Computed values

crystal & space group & case & method & remark & result & expt. \\
\hline
Zn₃AuMg₂ & R-3m, rhombohedral & - & DFT-PBEsol & - & lowest optical phonon at the zone centre (negative if imaginary) 50.06 cm⁻¹; resistivity from phonons at 300 K (in the basal plane) 9.780 μΩ cm; resistivity from phonons at 300 K (along c) 9.072 μΩ cm; electron-phonon coupling constant λ 0.350; electrons' mean free path at 300 K 14.59 nm & - \\
K₂Cs₂H₃Br & Pmmm, orthorhombic & - & DFT-r2SCAN & - & energy of formation -0.66 eV per atom & - \\
W6PtAl & Pm-3 & - & PET-MAD-S 1.6 (machine-learned potential) & - & lowest optical phonon at the zone centre (negative if imaginary) 94.54 cm⁻¹ & - \\
AuLiPd₂Sc₂ & Amm2, orthorhombic & - & PET-MAD-S 1.6 (machine-learned potential) & - & volume 17.2 Å³ per atom & - \\
PtIrW₂ & Cmmm, orthorhombic & - & DFT-r2SCAN & - & bulk modulus 341 GPa & - \\
Zn₃Mg₂S₄Te & R3m, rhombohedral & +1.5% biaxial strain in the (0001) plane & DFT-HSE06 & without LO-TO splitting & top optical phonon 394 cm⁻¹ & - \\
V₄Ta₂AsP₅ & Cm, monoclinic & - & vdW-DF3-opt2 & - & calculated band gap 0.00 eV & - \\
Ti₂Zr₂GeSi & P4mm, tetragonal & +2% biaxial strain in the (001) plane & DFT-r2SCAN & - & strain normal to the (001) plane -1.083 % & - \\
4H hexagonal Ag & - & -2.4% uniaxial strain along [11-20] & GFN1-xTB (tight binding) & - & volume 18.9 Å³ per atom & unstrained Ag (P63/mmc): volume = 18.04 Å³/atom (diffraction) \\
Al₂Ga₃BAs₆ & P3m1, trigonal & +1.6% biaxial strain in the (0001) plane & GFN1-xTB (tight binding) & without LO-TO splitting & top optical phonon 585 cm⁻¹ & - \\
TaHfWMo & F-43m & - & DFT-r2SCAN & - & resistivity at 300 K 12.4 μΩ cm & - \\
In₂Ag₂Sb & P-3m1, trigonal & - & WC & - & density of states within about 0.2 eV of the Fermi level 0.462 states/eV per atom & - \\
PdSe₂Br₂Cl₄ & P-1, triclinic & at 6 GPa & r²SCAN+rVV10 & doubtful: the cells may differ in a second way, such as a distortion that only some of them made, so their differences needn't come from the stated change & calculated band gap 1.26 eV & - \\
In2Ga2BAs5 & I-4m2 & +1.5% uniaxial strain along [110] & PET-OMAD-S (machine-learned potential) & without LO-TO splitting & top optical phonon 520 cm⁻¹ & - \\
Lu₂B & Fm-3m, cubic & - & SevenNet-l3i5 (machine-learned potential) & - & lowest optical phonon at the zone centre (negative if imaginary) 124.1 cm⁻¹ & - \\
CoSi₂ & I4/mcm, tetragonal & - & HSEsol & - & calculated band gap 0.00 eV & - \\